Formula  Symmetry  Case  Functional  Remark  Result  observed
InAlSb2  P3m1  +2.4% biaxial strain in the (0001) plane, other dimensions held  HSE06 hybrid DFT  -  calculated E_gap 0.5 eV  -
rock-salt lithium chloride  Fm-3m  -  r2SCAN+D3(BJ)  -  cell volume per atom 16 Å3/atom  volume = 17.00 Å³/atom (diffraction)
Ga3AlO6  R3  +1.6% biaxial strain in the (0001) plane, other dimensions held  PET-OMAD-S (machine-learned potential)  -  energy relative to the unstrained structure 8.012 meV per atom; mean biaxial stress (tension positive) 8.217 GPa  -
PtSSe  -  2D form, -1% biaxial strain in its plane  DFT (PBEsol)  -  average nearest-neighbor distance 2.421 angstrom; distance between the outermost atomic planes 2.568 angstrom; shortest Pt–X distance (X in the first shell) 2.396 angstrom; maximum first-shell bond length around platinum 2.470 angstrom  -
demicheleite-(Cl) (bismuth thiochloride)  -  -0.5% biaxial strain in the (001) plane  r2SCAN+D3(BJ)  -  maximum first-shell bond length around chlorine 2.910 angstrom; strain perpendicular to the (001) plane 0.848 %  -
CsCl (caesium chloride)  Pm-3m  -3% biaxial strain in the (110) plane  PET-OMAD-S (machine-learned potential)  without LO-TO splitting  highest phonon wavenumber at q = 0 (without LO–TO splitting) 120 cm⁻¹  CsCl (Pm-3m): highest zone-centre phonon = 101 cm⁻¹ (film, far-infrared transmission)
InGaS3  R3c  +1.6% biaxial strain in the (0001) plane  DFT (PBE)  -  cell volume per atom 21 Å3/atom  -
Sc6HgAlC2  P4/mmm  -2.25% biaxial strain in the (001) plane  DFT (PBEsol)  -  near-Fermi-level density of states (DOS, window half-width ≈ 0.2 eV) 0.633 states/eV per atom; energy relative to the unstrained structure 15.47 meV per atom; mean biaxial stress (tension positive) -6.348 GPa  -
AuPd3  Pm-3m  on the lattice of AuCu3  DFT (PBEsol)  -  lowest zone-centre optic mode frequency (negative when imaginary) 183.2 cm⁻¹  -
SnPtS4  P2/m  -2.25% biaxial strain in the (001) plane  PBE+D3(BJ)  -  energy relative to the unstrained structure 7.348 meV per atom; mean biaxial stress (tension positive) -2.606 GPa  -
SnHf2CGe2  P3m1  -  rev-vdW-DF2  -  ΔE_f 0.2 eV atom⁻¹  -
Mg2TiGeO6  R3  +2.4% biaxial strain in the (0001) plane  rigid-ion Morse (force field)  -  cell volume per atom 11 Å3/atom  -
TiSi2O6  C2  +0.8% uniaxial strain along [010]  DFT (PBEsol)  doubtful  electron effective mass 5.33 m_e  -
Hf3ZrO8  P-1  P-1 order with 46% unlike pairs  DFT (PBEsol)  -  electron effective mass 1.36 m_e  -
CaSnHf2O6  P4/mmm  on the lattice of PbSnHf2O6  DFT-LDA  -  calculated E_gap 2.7 eV  -
Ni5TlF12  Cmmm  -  PBE+U  -  magnetic moment 0.1 μ_B/atom  -
SrPbHf2O6  Pmm2  -  DFT (PBE)  -  maximum first-shell bond length around strontium 3.157 angstrom  -
wurtzite aluminium antimonide  P6_3mc  -  TPSS  without LO-TO splitting  highest phonon wavenumber at q = 0 (without LO–TO splitting) 316 cm⁻¹  AlSb (F-43m): highest zone-centre phonon = 319 cm⁻¹ (infrared reststrahlen reflectivity)
Mg2VO4  Fd-3m  spins alternating (001) planes  revPBE  doubtful: the average over energy may be far from the value at the Fermi level itself, and can even change the other way  near-Fermi-level density of states (DOS, window half-width ≈ 0.4 eV) 0.382 states/eV per atom  -
InAl2P3  Pmm2  -  MACE-MPA-0 (machine-learned potential)  -  cell volume per atom 23 Å3/atom  -
Al2TaPO8  P2  -  r2SCAN meta-GGA  -  hole eff. mass (directional harmonic avg.) 1.773 m_e  -
Pb (elemental lead)  Im-3m  -  DFT (PBE)  doubtful: the cell is unstable against strain in DFT  C11 25.70 GPa; C12 47.10 GPa; C44 17.59 GPa  -
Li2VNbO6  R-3  -  DFT (PBEsol)  -  electron effective mass 0.56 m_e  -
infinite-layer CaCoO2  P4/mmm  -2% uniaxial strain along [100]  DFT (PBE)  -  cell volume per atom 12 Å3/atom  -